Simulation summary

Q: What does HSE06+D3 give for SSb₄Se₃Te₂ (R3m, no. 160) ((0001) biaxial strain, ε = -1%)?
A: The calculated band-gap energy is 0.72 eV.

Q: What does GGA-PBEsol give for BaClLaS₂ (P4/nmm, no. 129)?
A: The formation energy is -2.14 eV per atom.

Q: What does rev-vdW-DF2 give for SOF2 (P21/c) (at 1 GPa)?
A: The a is 7.765 Å, the b lattice parameter is 4.845 Å, the unit-cell edge length c is 6.678 Å, the density is 2.341 g/cm³, the average nearest-neighbour interatomic distance is 1.540 Å and the F-site bond distance averaged over the first neighbor shell is 1.634 Å.

Task: estimate the GGA-PBEsol result for CCrGaV (P3̄m1, no. 164).
Answer: average volume per atom 11.2 Å^3/atom

Q: What does HSE give for yttrium orthophosphate (P6₂22, no. 180)?
A: The electron effective mass m* is 0.61 m₀.

Q: What does LAK give for MgNa₄Se₆Si₂ (C2, no. 5) (under uniaxial strain of -2% in the [100] direction) (remark: doubtful)?
A: The hole conductivity effective mass (directional harmonic mean) is 1.474 m₀.

Task: estimate the r2SCAN+D3(BJ) result for Mo₂S₂SeTe (P3m1, no. 156) (remark: without LO-TO splitting).
Answer: maximum zone-center phonon frequency (no LO-TO splitting) 435 cm⁻¹

Q: What does WC give for FeIr2Al4 (P42/mmc) (remark: doubtful: it includes the strain energy of another functional's geometry)?
A: The total-energy difference E − E(ordered I4/mmm) is -10.06 meV atom⁻¹.

Task: estimate the MS1 result for MoN₂Nb₃ (P3m1, no. 156).
Answer: average volume per atom 13.3 Å^3/atom

Q: What does r²SCAN give for Ga₃SbSe₄Te₂ (Cm, no. 8) (under uniaxial strain of -0.8% in the [100] direction)?
A: The maximum distance from Ga to its first-shell neighbors is 2.670 Å and the mean strain normal to the load axis is 0.221 %.

Q: What does DFT-LDA give for Bi₄Se₇Si (P3̄m1, no. 164) (remark: doubtful: the gap is so narrow that the bands may be inverted)?
A: The hole conductivity effective mass (directional harmonic mean) is 0.255 m₀.

Task: estimate the MACE-MPA-0+D3(BJ) (machine-learned potential) result for Hf₃PtS₇Se (P3m1, no. 156).
Answer: c44 8.66 GPa and Voigt-Reuss-Hill Poisson ratio ν_VRH 0.254

Task: estimate the MACE-MPA-0 (machine-learned potential) result for cuprous ferrite (C2/m, no. 12) (remark: doubtful).
Answer: average volume per atom 11.8 Å^3/atom
In the lab, CuFeO2 (R-3m) shows a volume of 11.41 Å³/atom (diffraction).

Task: estimate the MACE-MPA-0 (machine-learned potential) result for LuNi₃Si₂ (P6/mmm, no. 191).
Answer: average volume per atom 13.7 Å^3/atom

Task: estimate the GGA-PBEsol result for Co₂Cu₂MoTi₃ (P4mm, no. 99).
Answer: frequency of the lowest Γ-point optical mode (negative values denote imaginary frequencies) 81.20 cm⁻¹

Task: estimate the GGA-PBEsol result for Fe3Ni5 (P4/mmm) (on the lattice of Pt3Ni5).
Answer: near-Fermi-level density of states (DOS, window half-width ≈ 0.2 eV) 0.970 states/eV per atom, spin polarization ratio near the Fermi energy -61.22 %, largest atomic spin magnetic moment 2.780 Bohr magnetons, E_MAE (easy axis > 0) -0.039 meV atom⁻¹, K_u -0.512 MJ/m³ and orbital magnetic moment of the most magnetic element 0.064 Bohr magnetons